Formula; Space group; System; Functional; Remark; Result; expt.
Mg₃HgTe₄; I-42m; temperature: 300; Boltzmann equation in r²SCAN+rVV10; -; "average lattice thermal conductivity at 300 K from the Boltzmann transport equation with r2SCAN 1.90 W/m-K; κ_lat along the lowest-conductivity axis (T = 300 K, r2SCAN+rVV10) 1.78 W/m-K; max/min LTC anisotropy at 300 K (DFT-r2SCAN + BTE) 1.10; r2SCAN Boltzmann-equation mean phonon linewidth relative to frequency at 300 K 1.91 %; r2SCAN BTE coherent share of κ_lat at 300 K 4.12 %"; -
Sc₂HfN₃; Immm; temperature: 300; Boltzmann equation in r²SCAN; "without scattering by electrons; metallic, and in good metals electrons carry most of the heat; the lattice part leaves out scattering by electrons, so may be too high"; "average lattice thermal conductivity at 300 K from the Boltzmann transport equation with r2SCAN 24.91 W/m-K; r2SCAN BTE phonon thermal conductivity κph in the direction of poorest heat conduction at 300 K 21.01 W/m-K; max/min LTC anisotropy at 300 K (DFT-r2SCAN + BTE) 1.49"; -
gamma-Zn3(PO4)2; P21/c; temperature: 300; Boltzmann equation in r²SCAN; -; "average lattice thermal conductivity at 300 K from the Boltzmann transport equation with r2SCAN 1.38 W/m-K; minimum over directions of the r2SCAN lattice thermal conductivity (LTC) at 300 K 0.99 W/m-K; max/min LTC anisotropy at 300 K (DFT-r2SCAN + BTE) 1.75; r2SCAN Boltzmann-equation mean phonon linewidth relative to frequency at 300 K 5.12 %; r2SCAN BTE coherent share of κ_lat at 300 K 31.58 %"; -
CaFeO₂; P-42₁m; temperature: 300; Boltzmann equation in r²SCAN; without scattering by spins; "average lattice thermal conductivity at 300 K from the Boltzmann transport equation with r2SCAN 6.98 W/m-K; r2SCAN BTE phonon thermal conductivity κph in the direction of poorest heat conduction at 300 K 4.88 W/m-K; max/min LTC anisotropy at 300 K (DFT-r2SCAN + BTE) 1.64"; -
Sr₃GeBr₂; C2/m; temperature: 300; Boltzmann equation in r²SCAN; -; "average lattice thermal conductivity at 300 K from the Boltzmann transport equation with r2SCAN 0.53 W/m-K; r2SCAN BTE phonon thermal conductivity κph in the direction of poorest heat conduction at 300 K 0.45 W/m-K; max/min LTC anisotropy at 300 K (DFT-r2SCAN + BTE) 1.41; r2SCAN Boltzmann-equation mean phonon linewidth relative to frequency at 300 K 5.91 %; r2SCAN BTE coherent share of κ_lat at 300 K 29.29 %"; -
BaZnCl₄; I4₁/a; temperature: 300; Boltzmann equation in r²SCAN+rVV10; -; "average lattice thermal conductivity at 300 K from the Boltzmann transport equation with r2SCAN 0.99 W/m-K; κ_lat along the lowest-conductivity axis (T = 300 K, r2SCAN+rVV10) 0.84 W/m-K; κL,max/κL,min (r2SCAN+vdW, 300 K) 1.28; mean phonon Γ/ω (r2SCAN+vdW, 300 K) 4.6 %; r2SCAN BTE coherent share of κ_lat at 300 K 20.00 %"; -
MgHgZn₂S₄; I-4; temperature: 300; Boltzmann equation in r²SCAN; -; "average lattice thermal conductivity at 300 K from the Boltzmann transport equation with r2SCAN 3.31 W/m-K; minimum over directions of the r2SCAN lattice thermal conductivity (LTC) at 300 K 2.98 W/m-K; lattice thermal conductivity anisotropy κ_max/κ_min at 300 K (r2SCAN) 1.17; mean fractional phonon linewidth ⟨Γ/ω⟩ at T = 300 K from r²SCAN 1.9 %; r2SCAN BTE coherent share of κ_lat at 300 K 3.00 %"; -
MgZnO2; Pna21; temperature: 300, grain: 20; Boltzmann equation in r²SCAN; -; "average lattice thermal conductivity at 300 K from the Boltzmann transport equation with r2SCAN 24.97 W/m-K; r2SCAN BTE phonon thermal conductivity κph in the direction of poorest heat conduction at 300 K 23.65 W/m-K; max/min LTC anisotropy at 300 K (DFT-r2SCAN + BTE) 1.14; r2SCAN Boltzmann-equation mean phonon linewidth relative to frequency at 300 K 0.87 %; r2SCAN BTE coherent share of κ_lat at 300 K 1.01 %; average lattice thermal conductivity at 300 K for a grain size of 20 nm (r2SCAN) 5.84 W/m-K"; -
ErAgTe₂; P3m1; temperature: 300; Boltzmann equation in r²SCAN+rVV10; -; "average lattice thermal conductivity at 300 K from the Boltzmann transport equation with r2SCAN 0.85 W/m-K; κ_lat along the lowest-conductivity axis (T = 300 K, r2SCAN+rVV10) 0.63 W/m-K; κL,max/κL,min (r2SCAN+vdW, 300 K) 1.53; mean phonon Γ/ω (r2SCAN+vdW, 300 K) 6.7 %; r2SCAN BTE coherent share of κ_lat at 300 K 13.00 %"; -
Ag₂MgSiTe₄; I-4; temperature: 300; Boltzmann equation in r²SCAN; -; "average lattice thermal conductivity at 300 K from the Boltzmann transport equation with r2SCAN 1.00 W/m-K; r2SCAN BTE phonon thermal conductivity κph in the direction of poorest heat conduction at 300 K 0.99 W/m-K; max/min LTC anisotropy at 300 K (DFT-r2SCAN + BTE) 1.01; mean fractional phonon linewidth ⟨Γ/ω⟩ at T = 300 K from r²SCAN 4.0 %; r2SCAN BTE coherent share of κ_lat at 300 K 8.61 %"; -
AgMg₂GaTe₄; I-4; temperature: 300; Boltzmann equation in r²SCAN; -; "average lattice thermal conductivity at 300 K from the Boltzmann transport equation with r2SCAN 2.92 W/m-K; r2SCAN BTE phonon thermal conductivity κph in the direction of poorest heat conduction at 300 K 2.68 W/m-K; max/min LTC anisotropy at 300 K (DFT-r2SCAN + BTE) 1.13; mean fractional phonon linewidth ⟨Γ/ω⟩ at T = 300 K from r²SCAN 1.6 %"; -
NaCuSe₂; P2₁/c; temperature: 300; Boltzmann equation in r²SCAN+rVV10; -; "average lattice thermal conductivity at 300 K from the Boltzmann transport equation with r2SCAN 0.81 W/m-K; r2SCAN BTE phonon thermal conductivity κph in the direction of poorest heat conduction at 300 K 0.49 W/m-K; max/min LTC anisotropy at 300 K (DFT-r2SCAN + BTE) 2.03; r2SCAN Boltzmann-equation mean phonon linewidth relative to frequency at 300 K 6.68 %; r2SCAN BTE coherent share of κ_lat at 300 K 22.18 %"; -
Sc3InS6; C2/c; temperature: 300; Boltzmann equation in r²SCAN+rVV10; -; "average lattice thermal conductivity at 300 K from the Boltzmann transport equation with r2SCAN 2.53 W/m-K; r2SCAN BTE phonon thermal conductivity κph in the direction of poorest heat conduction at 300 K 2.32 W/m-K; max/min LTC anisotropy at 300 K (DFT-r2SCAN + BTE) 1.19; r2SCAN Boltzmann-equation mean phonon linewidth relative to frequency at 300 K 2.23 %; r2SCAN BTE coherent share of κ_lat at 300 K 13.41 %"; -
chalcopyrite copper gallium ditelluride; I-42d; temperature: 300; Boltzmann equation in r²SCAN; -; "average lattice thermal conductivity at 300 K from the Boltzmann transport equation with r2SCAN 11.77 W/m-K; minimum over directions of the r2SCAN lattice thermal conductivity (LTC) at 300 K 11.8 W/m-K; max/min LTC anisotropy at 300 K (DFT-r2SCAN + BTE) 1.00; r2SCAN Boltzmann-equation mean phonon linewidth relative to frequency at 300 K 1.00 %; r2SCAN BTE coherent share of κ_lat at 300 K 1.00 %"; thermal conductivity 5.5 W/(m K) (polycrystal, 97% dense, 300 K, absolute steady-state method)
MgZnS₂; Pna2₁; temperature: 300; Boltzmann equation in r²SCAN; -; "average lattice thermal conductivity at 300 K from the Boltzmann transport equation with r2SCAN 12.74 W/m-K; r2SCAN BTE phonon thermal conductivity κph in the direction of poorest heat conduction at 300 K 12.15 W/m-K; max/min LTC anisotropy at 300 K (DFT-r2SCAN + BTE) 1.11; r2SCAN Boltzmann-equation mean phonon linewidth relative to frequency at 300 K 1.06 %; r2SCAN BTE coherent share of κ_lat at 300 K 1.38 %"; -
telluronevskite (Bi₃TeSe₂); P-3m1; temperature: 300; Boltzmann equation in r²SCAN+rVV10; "without scattering by electrons; metallic, and in good metals electrons carry most of the heat; the lattice part leaves out scattering by electrons, so may be too high"; average lattice thermal conductivity at 300 K from the Boltzmann transport equation with r2SCAN 1.24 W/m-K; -
CuInSiS₄; I-4; temperature: 300; Boltzmann equation in r²SCAN; -; "average lattice thermal conductivity at 300 K from the Boltzmann transport equation with r2SCAN 7.72 W/m-K; r2SCAN BTE phonon thermal conductivity κph in the direction of poorest heat conduction at 300 K 6.80 W/m-K; max/min LTC anisotropy at 300 K (DFT-r2SCAN + BTE) 1.40; mean fractional phonon linewidth ⟨Γ/ω⟩ at T = 300 K from r²SCAN 2.9 %"; -
inverse spinel magnesium indate; P4₁22; temperature: 300; Boltzmann equation in r²SCAN; -; "average lattice thermal conductivity at 300 K from the Boltzmann transport equation with r2SCAN 14.52 W/m-K; r2SCAN BTE phonon thermal conductivity κph in the direction of poorest heat conduction at 300 K 14.13 W/m-K; max/min LTC anisotropy at 300 K (DFT-r2SCAN + BTE) 1.08; r2SCAN Boltzmann-equation mean phonon linewidth relative to frequency at 300 K 1.23 %; r2SCAN BTE coherent share of κ_lat at 300 K 2.33 %"; -
Zn₂GeS₄; I-4; temperature: 300; Boltzmann equation in r²SCAN; -; "average lattice thermal conductivity at 300 K from the Boltzmann transport equation with r2SCAN 11.12 W/m-K; minimum over directions of the r2SCAN lattice thermal conductivity (LTC) at 300 K 10.4 W/m-K; max/min LTC anisotropy at 300 K (DFT-r2SCAN + BTE) 1.10; r2SCAN Boltzmann-equation mean phonon linewidth relative to frequency at 300 K 0.96 %; r2SCAN BTE coherent share of κ_lat at 300 K 0.65 %"; -
InSiSe₃; R-3; temperature: 300; Boltzmann equation in r²SCAN+rVV10; -; "average lattice thermal conductivity at 300 K from the Boltzmann transport equation with r2SCAN 3.29 W/m-K; κ_lat along the lowest-conductivity axis (T = 300 K, r2SCAN+rVV10) 1.36 W/m-K; max/min LTC anisotropy at 300 K (DFT-r2SCAN + BTE) 3.14; mean phonon Γ/ω (r2SCAN+vdW, 300 K) 1.7 %; r2SCAN BTE coherent share of κ_lat at 300 K 3.61 %"; -
Sc2S3; Fddd; temperature: 300; Boltzmann equation in r²SCAN; -; "average lattice thermal conductivity at 300 K from the Boltzmann transport equation with r2SCAN 5.32 W/m-K; r2SCAN BTE phonon thermal conductivity κph in the direction of poorest heat conduction at 300 K 5.14 W/m-K; max/min LTC anisotropy at 300 K (DFT-r2SCAN + BTE) 1.07; mean fractional phonon linewidth ⟨Γ/ω⟩ at T = 300 K from r²SCAN 1.2 %; r2SCAN BTE coherent share of κ_lat at 300 K 7.03 %"; -
Mg₂HgS₃; Cmc2₁; temperature: 300; Boltzmann equation in r²SCAN+rVV10; -; "average lattice thermal conductivity at 300 K from the Boltzmann transport equation with r2SCAN 2.30 W/m-K; κ_lat along the lowest-conductivity axis (T = 300 K, r2SCAN+rVV10) 1.91 W/m-K; max/min LTC anisotropy at 300 K (DFT-r2SCAN + BTE) 1.53; r2SCAN Boltzmann-equation mean phonon linewidth relative to frequency at 300 K 2.63 %; r2SCAN BTE coherent share of κ_lat at 300 K 7.67 %"; -
ScInTe₃; R3m; temperature: 300, grain: 1; Boltzmann equation in r²SCAN+rVV10; -; "average lattice thermal conductivity at 300 K from the Boltzmann transport equation with r2SCAN 4.40 W/m-K; r2SCAN BTE phonon thermal conductivity κph in the direction of poorest heat conduction at 300 K 1.47 W/m-K; max/min LTC anisotropy at 300 K (DFT-r2SCAN + BTE) 3.99; r2SCAN Boltzmann-equation mean phonon linewidth relative to frequency at 300 K 1.23 %; r2SCAN BTE coherent share of κ_lat at 300 K 0.90 %; direction-averaged κL (r2SCAN, phonon BTE, 300 K, grain size 1 nm) 0.269 W/m-K"; -
Mg₂SnGeN₄; Pc; temperature: 300; Boltzmann equation in r²SCAN; -; "average lattice thermal conductivity at 300 K from the Boltzmann transport equation with r2SCAN 44.55 W/m-K; minimum over directions of the r2SCAN lattice thermal conductivity (LTC) at 300 K 42.55 W/m-K; lattice thermal conductivity anisotropy κ_max/κ_min at 300 K (r2SCAN) 1.1; mean fractional phonon linewidth ⟨Γ/ω⟩ at T = 300 K from r²SCAN 0.4 %; r2SCAN BTE coherent share of κ_lat at 300 K 0.00 %"; -
Cu2ZnGeTe2S2; P1; temperature: 300; Boltzmann equation in r²SCAN; -; "average lattice thermal conductivity at 300 K from the Boltzmann transport equation with r2SCAN 6.11 W/m-K; r2SCAN BTE phonon thermal conductivity κph in the direction of poorest heat conduction at 300 K 5.86 W/m-K; max/min LTC anisotropy at 300 K (DFT-r2SCAN + BTE) 1.13; r2SCAN Boltzmann-equation mean phonon linewidth relative to frequency at 300 K 2.05 %; r2SCAN BTE coherent share of κ_lat at 300 K 1.29 %"; -
W₃Se₅S; C2/m; temperature: 300; Boltzmann equation in r²SCAN+rVV10; -; "average lattice thermal conductivity at 300 K from the Boltzmann transport equation with r2SCAN 39.36 W/m-K; r2SCAN BTE phonon thermal conductivity κph in the direction of poorest heat conduction at 300 K 2.53 W/m-K; max/min LTC anisotropy at 300 K (DFT-r2SCAN + BTE) 23.19; r2SCAN Boltzmann-equation mean phonon linewidth relative to frequency at 300 K 0.21 %; r2SCAN BTE coherent share of κ_lat at 300 K 0.33 %"; -
Cd₃BeTe₄; I-42m; temperature: 300; Boltzmann equation in r²SCAN; -; "average lattice thermal conductivity at 300 K from the Boltzmann transport equation with r2SCAN 4.34 W/m-K; r2SCAN BTE phonon thermal conductivity κph in the direction of poorest heat conduction at 300 K 3.85 W/m-K; max/min LTC anisotropy at 300 K (DFT-r2SCAN + BTE) 1.19; mean fractional phonon linewidth ⟨Γ/ω⟩ at T = 300 K from r²SCAN 1.1 %"; -
SrAl₂SiO₃N₂; P2₁2₁2₁; -; Boltzmann equation in r²SCAN; -; "average lattice thermal conductivity at 300 K from the Boltzmann transport equation with r2SCAN 2.81 W/m-K; r2SCAN BTE phonon thermal conductivity κph in the direction of poorest heat conduction at 300 K 2.21 W/m-K; max/min LTC anisotropy at 300 K (DFT-r2SCAN + BTE) 1.43; r2SCAN Boltzmann-equation mean phonon linewidth relative to frequency at 300 K 1.82 %; r2SCAN BTE coherent share of κ_lat at 300 K 23.80 %"; -
Ge₂Te₃; C2; temperature: 300; Boltzmann equation in r²SCAN+D4; -; "average lattice thermal conductivity at 300 K from the Boltzmann transport equation with r2SCAN 0.48 W/m-K; r2SCAN BTE phonon thermal conductivity κph in the direction of poorest heat conduction at 300 K 0.34 W/m-K; κL,max/κL,min (r2SCAN+vdW, 300 K) 1.69; mean phonon Γ/ω (r2SCAN+vdW, 300 K) 2.7 %; r2SCAN BTE coherent share of κ_lat at 300 K 13.00 %"; -
CuGeAsTe; Pca2₁; temperature: 300; Boltzmann equation in r²SCAN; without scattering by electrons; "average lattice thermal conductivity at 300 K from the Boltzmann transport equation with r2SCAN 7.08 W/m-K; r2SCAN BTE phonon thermal conductivity κph in the direction of poorest heat conduction at 300 K 6.69 W/m-K; max/min LTC anisotropy at 300 K (DFT-r2SCAN + BTE) 1.11"; -
Hf₃SnO₈; P1; temperature: 300; Boltzmann equation in r²SCAN; -; "average lattice thermal conductivity at 300 K from the Boltzmann transport equation with r2SCAN 6.89 W/m-K; r2SCAN BTE phonon thermal conductivity κph in the direction of poorest heat conduction at 300 K 5.86 W/m-K; max/min LTC anisotropy at 300 K (DFT-r2SCAN + BTE) 1.31; mean fractional phonon linewidth ⟨Γ/ω⟩ at T = 300 K from r²SCAN 1.7 %; r2SCAN BTE coherent share of κ_lat at 300 K 4.71 %"; -
PbSnS₂; P2₁/m; temperature: 300; Boltzmann equation in r²SCAN+rVV10; -; "average lattice thermal conductivity at 300 K from the Boltzmann transport equation with r2SCAN 1.78 W/m-K; r2SCAN BTE phonon thermal conductivity κph in the direction of poorest heat conduction at 300 K 0.88 W/m-K; max/min LTC anisotropy at 300 K (DFT-r2SCAN + BTE) 3.11; r2SCAN Boltzmann-equation mean phonon linewidth relative to frequency at 300 K 3.45 %; r2SCAN BTE coherent share of κ_lat at 300 K 7.98 %"; PbSnS2 (alloy, Pnma): thermal conductivity 0.4 W/(m K) (95% dense, 295 K, laser flash)